DFT results

- HfAuAgZn (F-43m): RPA@r2SCAN ΔE_f -0.23 eV/atom
- Al2SSe2 (Imm2): DFT (r2SCAN) ΔE_f -1.09 eV/atom
- Cd2Zn3Se4Te (Imm2): PET-MAD-S 1.6+D3(BJ) (machine-learned potential) ΔE_f -0.74 eV/atom
- Ag2ZnSiS4 (Pmn21): PET-OMat-S+D3(BJ) (machine-learned potential) ΔE_f -0.55 eV/atom
- KNaZn2P2 (P4mm): hybrid DFT (HSE06) ΔE_f -0.48 eV/atom
- BaAuCu (P-6m2): DFT-PBEsol ΔE_f -0.38 eV/atom
- LiTl4F5 (I4/m): DFT-PBEsol ΔE_f -1.91 eV/atom
- Ta8AlGaGe2 (P422): PET-OMat-S (machine-learned potential) ΔE_f -0.25 eV/atom
- Cs2KLaCl6 (Fm-3m): DFT (r2SCAN) ΔE_f -2.48 eV/atom
- Na2AlGaS4 (I-4): r2SCAN+D3(BJ) ΔE_f -1.35 eV/atom
- Ti3Ag (Pm-3n): DFT (r2SCAN) ΔE_f 0.02 eV/atom
- BePbS2 (C2/m): DFT-PBEsol ΔE_f -0.50 eV/atom
- Ta5Hg (P4/mmm): MACE-MPA-0 (machine-learned potential) ΔE_f 0.21 eV/atom
- Hf5Zn (P-62m): DFT-PBEsol ΔE_f 0.00 eV/atom
- Ti2Mg (I4/mmm): DFT-PBEsol ΔE_f 0.03 eV/atom
- SrNiAuZn2 (Cmcm): AM05 ΔE_f -0.29 eV/atom
- SrPdH6 (R-3m): DFT-PBEsol ΔE_f -0.33 eV/atom
- HfZr2O3 (P-62c): hybrid DFT (HSE06) ΔE_f -2.74 eV/atom
- AgZnSn (F-43m): DFT-PBEsol ΔE_f 0.05 eV/atom
- HfZr3Pt8 (Immm): hybrid DFT (HSE06) ΔE_f -1.19 eV/atom
- Hf2PtS4Se2 (P3m1): rVV10 ΔE_f -1.19 eV/atom
- platinum monogermanide (P4/nmm): BLYP ΔE_f -0.30 eV/atom [expt.: PtGe (Pnma): formation enthalpy = -90.79 kJ/mol (direct synthesis calorimetry)]
- Mg2ZrO4 (Imma): MACE-MPA-0 (machine-learned potential) ΔE_f -3.07 eV/atom
- Hf3ZrSn2C2 (P3m1): DFT-PBEsol ΔE_f -0.86 eV/atom
- Sn7Ge3PbSi (P3m1): optPBE-vdW ΔE_f 0.10 eV/atom
- KAg3ZrSe4 (P-43m): PET-OMat-S (machine-learned potential) ΔE_f -0.76 eV/atom
- MoRuAu (I4mm): PET-OMAD-S (machine-learned potential) ΔE_f 0.22 eV/atom
- InAl5N6 (P31m): LAK (remark: doubtful: it includes the strain energy of another functional's geometry) ΔE_f -1.34 eV/atom
- disilicon dinitride oxide (Cmc21): r2SCAN+D3(BJ) (remark: doubtful: it includes the strain energy of another functional's geometry) ΔE_f -1.87 eV/atom [expt.: formation enthalpy = -887.5 kJ/mol (sinoite, 298.15 K)]
- Cd2BeS2Te (P3m1): vdW-DF-cx ΔE_f -0.46 eV/atom
- Ca4ZnO5 (I4): MACE-MPA-0 (machine-learned potential) ΔE_f -2.73 eV/atom
- TiIrZnAl (F-43m): DFT (r2SCAN) ΔE_f -0.74 eV/atom